{"compound": "hexagonal KZnAs", "space_group": "#187", "system": "S_As, substitution level 1/12", "method": "HSE06 hybrid DFT", "calculated largest gap near EF [eV]": 1.060, "calculated ε(lowest unoccupied) − ε(highest occupied) [eV]": 0.000}
{"compound": "trigonal Co10NiCu", "space_group": "#156", "method": "DFT (PBEsol)", "DOS within ~0.4 eV of EF [states/eV per atom]": 0.947, "electron spin polarization in an energy window around EF [%]": -49.56, "polycrystalline shear modulus in the Voigt-Reuss-Hill approximation [GPa]": 113.3, "isotropic Young's modulus in the Voigt–Reuss–Hill (VRH) scheme [GPa]": 292.8, "second-order elastic constant C11 [GPa]": 401.3, "second-order elastic constant C12 [GPa]": 180.3}
{"compound": "La2NiPtPd4B", "space_group": "I4mm", "method": "WC", "remark": "doubtful: it includes the strain energy of another functional's geometry", "energy relative to the composition-weighted average of La2Pt2Pd4B and La2Ni2Pd4B in their I4/mmm forms [meV atom⁻¹]": 3.752}
{"compound": "La2RhSe", "space_group": "R-3m", "system": "(11-20) surface, 8.2 Å film", "method": "HSE06 hybrid DFT", "WF [eV]": 2.91}
{"compound": "Rh3S8", "space_group": "R-3", "system": "Br substituting for S (4-fold site), 1 in 24", "method": "r2SCAN meta-GGA", "DOS within ~0.4 eV of EF [states/eV per atom]": 0.255}
{"compound": "rhombohedral BaCu", "space_group": "#166", "system": "(11-20)-oriented surface, 4.4 Å thick", "method": "SG4", "WF [eV]": 2.36, "observed": "BaCu (P63/mmc): work function 2.5 eV"}
{"compound": "Hf4Ta4GaSi3", "space_group": "P2", "method": "r2SCAN meta-GGA", "Ga–neighbour distance averaged over the 10 closest atoms [Å]": 2.706, "Si–neighbour distance averaged over the 10 closest atoms [Å]": 2.683}
{"compound": "hexagonal LiBeAs", "space_group": "#186", "system": "(11-20)-oriented surface, 7.7 Å thick", "method": "PBEsol+D3(BJ)", "E_vac − E_CBM [eV]": 2.80}